First-principles data

Pb3Mn4Ba2Ge (space group Amm2) | r2SCAN meta-GGA (remark: not the ground state) | magnetization M 1.6 μB per atom
ordered Ga0.25Al0.75Bi (space group P-4m2) | TASK (remark: doubtful: the gap is so narrow that the bands may be crossed or inverted) | calculated electronic band gap 0.1 eV
ordered GaP0.8As0.2 (space group I-4m2) | r2SCAN meta-GGA | E_f -0.5 eV/atom
Al5InAsSb5 (space group P3m1), +1.5% biaxial strain in the (11-20) plane | DFT (PBEsol) | strain energy 4.370 meV/atom | mean in-plane stress (negative in compression) 1.591 GPa
Cu2Nb (space group P6/mmm), at 12 GPa | DFT (PBEsol) | calculated electronic band gap 0.0 eV
IrAuS2 (space group R-3m), on the lattice of AgIrS2 | r2SCAN meta-GGA | calculated electronic band gap 1.2 eV
zinc-blende AlAs (space group F-43m), -1.5% uniaxial strain along [110] | r2SCAN meta-GGA | mean atomic volume 23 Å3/atom; vs lab value: unstrained AlAs (F-43m): volume 22.67 Å³/atom (diffraction)
Ti5Ru (space group Cmmm), +1% uniaxial strain along [100] | r2SCAN meta-GGA | mean atomic volume 16 Å3/atom